Calculated properties

Formula, Space group, Case, Functional, Remark, Calculated E_gap [eV], observed
La2NiTiS6, Fm-3m, -, HSEsol, -, 0.0, -
H2 O3 Se1, P1, 2 GPa, GLLB-SC, -, 6.9, -
C2 I1 Lu3, P-3m1, -, HSE06@PBE, -, 1.2, -
C6 Si5 Sn1, Cm, "+1.5% [001] uniaxial strain, lateral dimensions fixed", HSE06@PBE, -, 2.8, -
B4NPAs2, Pmm2, -, LDA, -, 0.0, -
In1 O3 Sc1, R-3, "(0001) in-plane biaxial strain of +1%, no out-of-plane cell relaxation", LDA, -, 2.8, -
Sb2 Se3, Pnma, -0.5% [001] uniaxial strain, HSE06@PBE, -, 1.2, "unstrained Sb2 Se3 (orthorhombic, Pnma): band gap = 1.2 eV"
C1 Ga4, P-43m, 4 GPa, LDA, -, 0.0, -
PbSrFeBiO6, F-43m, -, WC, not the ground state, 0.0, -
layered hexagonal AlN, -, -0.75% (10-10) biaxial strain, HSE06@PBE, -, 4.6, "unstrained AlN (wurtzite, P63mc): band gap = 6.2 eV (298 K)"
H1 I1 Se2 Y2, Pmm2, -3% (010) biaxial strain, PBEsol, -, 0.0, -
N2 Nb1 V1, Pmma, -, PBE, -, 0.0, -
cubic double perovskite Cs2AgInBr6, -, 6 GPa, PW91, -, 0.0, "Cs2AgInBr6 (Fm-3m) at ambient pressure: optical gap = 2.36 eV (powder, diffuse reflectance)"
Br1 Cl1 In2, -, "two-dimensional (2D) nanosheet, in-plane strain: +3%, biaxial", GLLB-SC, -, 4.2, -
As1 Ga1 Pd5, P4/mmm, -0.5% [110] uniaxial strain, PBEsol, -, 0.0, -
Cd2Cu3S3Se2, R3m, -, PBEsol, -, 0.0, -
Br1 Cl2 K3, P-6m2, "P-6m2 chemical order, 38% hetero-pairs", LAK, -, 4.7, -
S, P3_121, -, LDA, -, 1.6, S (Fddd): band gap = 2.65 eV (direct)
In2PAs, P-4m2, -, GW (G0W0 from PBE), -, 0.6, -
GaAl3O6, R3, -1.2% biaxial strain in the (0001) plane, HSE06@PBE, -, 6.5, "GaAl3O6 (alloy, R-3c): band gap = 7.88 eV (film, XPS energy-loss onset)"
Fe1 Nb2 Pt3, R-3m, constrained to the Hf2FePt3 lattice, PBEsol, -, 0.0, -
LaNbO4, P-4m2, -, HSE06@PBE, -, 3.4, "LaNbO4 (monoclinic fergusonite, C2/c): band gap = 4.35 eV (powder, UV-vis diffuse reflectance)"
C1 In2 S1, R-3m, -, RPBE, -, 0.0, -
Mg1 O1, Fm-3m, -1.5% [111] uniaxial strain, rSCAN, -, 5.2, "unstrained Mg1 O1 (rock salt, Fm-3m): band gap = 7.7 eV"